{"compound": "C40 chromium disilicide", "space_group": "P6222", "system": "under 15 GPa", "method": "DFT (r2SCAN)", "lowest optical phonon frequency at Γ (imaginary shown as negative) [cm-1]": 217.1, "average lattice thermal conductivity at 300 K [W/m-K]": 39.76, "300 K lattice thermal conductivity (LTC) transverse to the c axis [W/m-K]": 36.85, "lattice thermal conductivity parallel to c (300 K) [W/m-K]": 45.58, "isotropic average of the lattice thermal conductivity tensor at 300 K in the absence of isotopic disorder [W/m-K]": 42.77, "experimental value": "CrSi2 (P6222) at ambient pressure: thermal conductivity 6.28 W/(m K), thermal conductivity 10.5 W/(m K) (single crystal, in the basal plane, 300 K, less the electrons' part), thermal conductivity 14.5 W/(m K) (single crystal, along c, 300 K, less the electrons' part)"}